DFT results

With r²SCAN, we obtain for hexagonal NiYP in #187 an average volume per atom of 16.9 A^3/atom. With r²SCAN+rVV10, we obtain for tetragonal Ir3Y4Cl2 in #139 an average volume per atom of 20.8 A^3/atom. Calculations on cubic Tl2PoBr6 in #225 with r²SCAN+rVV10 yield an average volume per atom of 33.4 A^3/atom. With r²SCAN+rVV10, we obtain for trigonal BaGe2Cl6 in #147 an average volume per atom of 28.7 A^3/atom. Calculations on KNH2 in P21/m with r²SCAN+rVV10 yield an average volume per atom of 12.7 A^3/atom. Experimentally, KNH2 (P21/m) has a volume of 13.86 Å³/atom (diffraction). Calculations on cubic cesium zirconium iodide with r²SCAN+rVV10 yield an average volume per atom of 43.3 A^3/atom. Calculations on orthorhombic HAsO2 (metaarsenous acid) in #29 with r²SCAN+D4 yield an average volume per atom of 13.7 A^3/atom. Calculations on PbSnF6 in P1 (no spin) with r²SCAN yield an average volume per atom of 14.2 A^3/atom. With r²SCAN, we obtain for hexagonal MgLaGeH in #187 an average volume per atom of 18.9 A^3/atom. Calculations on trigonal ordered Ba0.5Sr1.5Pt in #164 with r²SCAN yield an average volume per atom of 40.9 A^3/atom. Calculations on tetragonal GaYb2Ge2 in #127 with r²SCAN yield an average volume per atom of 21.1 A^3/atom. Calculations on monoclinic NaAsTe2 in #15 with HSE06 yield an average volume per atom of 31.8 A^3/atom.